Compound & Symmetry & Case & Theory & Remark & Result & measured \\
\hline
RbOH (rubidium hydroxide) & Cmc21 & - & DFT (r2SCAN) & - & optical dielectric constant calculated with r2SCAN 2.51 & - \\
Bi2SeS2 & P3m1 & - & DFT (r2SCAN) & without LO-TO splitting & highest phonon wavenumber at q = 0 (without LO–TO splitting) 253 cm^-1 & - \\
Ca1 Cd1 Pd1 & Pnma & - & DFT (r2SCAN) & - & flat-surface solar absorptance 33 %; quasi-static Q_LSPR (−ε1/ε2) at 555 nm 0.79; power reflection coefficient at 555 nm 67 %; visible light transmission (VLT) at 10 nm film thickness 37 %; polarization contrast in reflectance at 555 nm 1 points & - \\
C1 N1 Ti2 & C2/m & - & DFT (r2SCAN) & - & total magnetic moment per atom 0.0 μB per atom & - \\
C2 O7 Ti2 & C2/m & - & r2SCAN+D4 & - & theoretical density 3.01 g/cm³; energy relative to competing phases 74 meV/atom & - \\
cubic K2LiAlF6 & Fm-3m & - & BSE on r2SCAN & - & lithium K-edge XANES linear dichroic signal 0.000 Mb; E_CBM − E_peak for the first Li K-edge XANES peak (BSE) 1.4 eV & - \\
Al5 Co1 Ti1 & P4/mmm & - & DFT-PBEsol & - & total magnetic moment per atom 0.0 μB per atom & - \\
Al1 Dy1 La2 & I4/mmm & no spin & DFT (r2SCAN) & - & formation energy -0.2 eV atom⁻¹ & - \\
Ag1 P1 Pt5 & P4/mmm & - & DFT (r2SCAN) & - & flat-surface solar absorptance 34 %; quasi-static Q_LSPR (−ε1/ε2) at 633 nm 0.43; power reflection coefficient at 633 nm 67 %; visible light transmission (VLT) at 10 nm film thickness 21 %; polarization contrast in reflectance at 633 nm 6 points; mean interband contribution to Im ε between 800 and 2500 nm 39.0 & - \\
BiF3 (bismuth(III) fluoride) & Imm2 & - & vdW-DF-cx & - & mean atomic volume 14 Å^3/atom & BiF3 (Fm-3m): volume = 12.10 Å³/atom (295 K, diffraction) \\
KLiTe & P4/nmm & - & r2SCAN+rVV10, quasi-harmonic to first order & - & αV/3 at 300 K (r2SCAN) 27.6 10⁻⁶/K; average Grüneisen parameter at 300 K from dispersion-corrected r2SCAN 1.36; thermal pressure coefficient αK_T at 300 K calculated with r²SCAN 1.78 MPa/K & - \\
H1 O2 Sc1 Sr1 & P4/mmm & - & DFT (r2SCAN) & - & high-frequency dielectric constant 4.26; frequency of the lowest-lying optical mode 25 cm^-1; ω_max(Γ) with LO–TO splitting 1839 cm^-1; largest principal refractive index 2.09; maximum principal-axis Born charge Z* for Sc 4.48 e & - \\
Li1 Ru2 Ta1 & Fm-3m & - & anisotropic Eliashberg theory in PBEsol & - & critical temperature within the anisotropic Migdal–Eliashberg formalism 1.6 K & - \\
La2PSe & R-3m & - & r2SCAN+rVV10 & - & formation energy -2.1 eV atom⁻¹ & - \\
Lu2 N2 Pt1 & I4/mmm & - & DFT (r2SCAN) & - & mean atomic volume 14 Å^3/atom & - \\
Au1 K3 Se2 & R-3c & - & r2SCAN+rVV10 & - & theoretical density 3.85 g/cm³; energy relative to competing phases -48 meV/atom; atomization energy per atom 3.09 eV atom⁻¹ & - \\
Cd4 Na1 P3 & R-3m & - & DFT (r2SCAN) & - & theoretical density 5.15 g/cm³; energy relative to competing phases -5 meV/atom; atomization energy per atom 2.21 eV atom⁻¹ & - \\
TlI-type stannous sulfide & - & - & rev-vdW-DF2 & - & theoretical density 5.19 g/cm³; energy relative to competing phases 14 meV/atom & SnS (herzenbergite, Pnma): density = 5.22 g/cm³ \\
Ag3 B1 H4 K2 & P3m1 & - & DFT (r2SCAN) & - & theoretical density 3.66 g/cm³; energy relative to competing phases 37 meV/atom; atomization energy per atom 2.82 eV atom⁻¹; N(EF) 0.16 per eV per atom & - \\
alpha-thorium dicarbide & - & - & r2SCAN+rVV10 & - & mean atomic volume 16 Å^3/atom & volume = 14.69 Å³/atom (diffraction) \\
ZrTi2S6 & C2/m & - & r2SCAN+rVV10 & - & total magnetic moment per atom 0.0 μB per atom & - \\
O1 Pb4 Se3 & Pmmn & - & DFT (r2SCAN) & - & total magnetic moment per atom 0.0 μB per atom & - \\
Na2 Se2 Sr1 & P-3m1 & - & r2SCAN+rVV10 & - & formation energy -1.7 eV atom⁻¹ & - \\
Bi3 Li3 S4 Se2 & C2/m & - & DFT (r2SCAN) & - & high-frequency dielectric constant 12.48 & - \\
As1 I1 Mg2 & P3m1 & - & r2SCAN+rVV10 & - & theoretical energy gap 2.2 eV & - \\
Ag2 B1 H4 K2 & R3m & - & r2SCAN+rVV10 & - & mean atomic volume 17 Å^3/atom & - \\
SrAl2O4 (strontium monoaluminate) & P21 & - & DFT (r2SCAN) & - & formation energy -3.3 eV atom⁻¹ & formation enthalpy = -2338.9 kJ/mol (298 K) \\
Br1 Cl1 Cs2 F2 & R-3m & - & DFT (r2SCAN) & - & theoretical density 3.31 g/cm³; energy relative to competing phases 0 meV/atom; atomization energy per atom 2.97 eV atom⁻¹ & - \\
Ag1 Cu2 S2 & P-421m & - & DFT (r2SCAN) & - & lowest principal plasma energy 1.93 eV; flat-surface solar absorptance 67 %; visible light transmission (VLT) at 200 nm film thickness 9 %; power reflection coefficient at 633 nm 12 %; quasi-static Q_LSPR (−ε1/ε2) at 633 nm 0.00; polarization contrast in reflectance at 633 nm 2 points & - \\
Ge3Te2Cl2 & R-3m & - & r2SCAN+rVV10 & - & total magnetic moment per atom 0.0 μB per atom & - \\
La4O4SeS & P-3m1 & - & DFT (r2SCAN) & - & total magnetic moment per atom 0.0 μB per atom & - \\
Ge2 Pd2 Sr1 & I4/mmm & - & DFT (r2SCAN) & - & e-ph-limited resistivity at 300 K, minimised over current direction 24.70 uOhm cm & - \\